{"compound": "hexagonal HgZn2", "space_group": "P6/mmm, No. 191", "method": "r2SCAN+rVV10", "calculated band gap [eV]": 0.00}
{"compound": "hexagonal germanium monohydride (GeH)", "space_group": "P63/mmc, No. 194", "method": "HSE06 with spin-orbit coupling", "calculated band gap [eV]": 1.66}
{"compound": "orthorhombic SrCaGa6", "space_group": "Imma, No. 74", "method": "r2SCAN+rVV10", "calculated band gap [eV]": 0.00}
{"compound": "orthorhombic Cd3SnSe5", "space_group": "C222, No. 21", "method": "r2SCAN+rVV10", "calculated band gap [eV]": 1.21}
{"compound": "tetragonal Hf2Au2GaAl", "space_group": "P-4m2, No. 115", "method": "HSE06", "calculated band gap [eV]": 0.88}
{"compound": "triclinic Na3LiWO5", "space_group": "P-1, No. 2", "method": "r²SCAN", "calculated band gap [eV]": 3.95}
{"compound": "cubic perovskite strontium metasilicate", "method": "HSE06", "calculated band gap [eV]": 4.73}
{"compound": "cubic BiSbO3", "space_group": "F-43m, No. 216", "method": "HSE06", "calculated band gap [eV]": 3.61}
{"compound": "cubic ZrRhP", "space_group": "F-43m, No. 216", "method": "GW (G₀W₀@r2SCAN)", "calculated band gap [eV]": 1.86}
{"compound": "SrCaCdAs2", "space_group": "Cmc21", "method": "HSE06", "calculated band gap [eV]": 1.35}
{"compound": "monoclinic Cs2SrGeO4", "space_group": "P21/m, No. 11", "method": "HSE06", "calculated band gap [eV]": 4.98}
{"compound": "CsHBr4", "space_group": "C2/m", "method": "HSE06", "calculated band gap [eV]": 3.41}
{"compound": "orthorhombic rubidium iodate (RbIO3)", "space_group": "Cmc21, No. 36", "method": "HSE06", "calculated band gap [eV]": 3.83, "observed": "RbIO3 (R3m): band gap 4.0 eV (powder)"}
{"compound": "orthorhombic BiCdO2I", "space_group": "Cmcm, No. 63", "method": "r2SCAN+D4", "calculated band gap [eV]": 1.93, "observed": "BiCdO2I (alloy, I4/mmm): band gap 2.52 eV (nanostructure, optical absorption edge)"}
{"compound": "Ba3SnO3Te", "space_group": "P63mc", "method": "HSE06", "calculated band gap [eV]": 2.47}
{"compound": "rhombohedral NaLiNb2O6", "space_group": "R3, No. 146", "method": "r²SCAN", "calculated band gap [eV]": 3.73}
{"compound": "Sn3O4", "space_group": "C2/m", "method": "r2SCAN+rVV10", "calculated band gap [eV]": 1.46, "observed": "Sn3O4 (phase not stated): band gap 2.9 eV (approximate value)"}
{"compound": "tetragonal LuIr2Be2", "space_group": "I4/mmm, No. 139", "method": "PBEsol", "calculated band gap [eV]": 0.00}
{"compound": "orthorhombic Ba2SiSe3F2", "space_group": "Pnma, No. 62", "method": "r²SCAN", "calculated band gap [eV]": 3.01}
{"compound": "KNaS2O3", "space_group": "P-3m1", "method": "HSE06", "calculated band gap [eV]": 4.50}
{"compound": "orthorhombic Na3Ca2TaO6", "space_group": "Fddd, No. 70", "method": "HSE06", "calculated band gap [eV]": 5.93}
{"compound": "orthorhombic Cs2LuF5", "space_group": "Imm2, No. 44", "method": "HSE06", "calculated band gap [eV]": 8.36}
{"compound": "rhombohedral RbSnF3", "space_group": "R3m, No. 160", "method": "HSE06", "calculated band gap [eV]": 4.48}
{"compound": "cubic La3Lu", "space_group": "Pm-3m, No. 221", "method": "r2SCAN+rVV10", "calculated band gap [eV]": 0.00}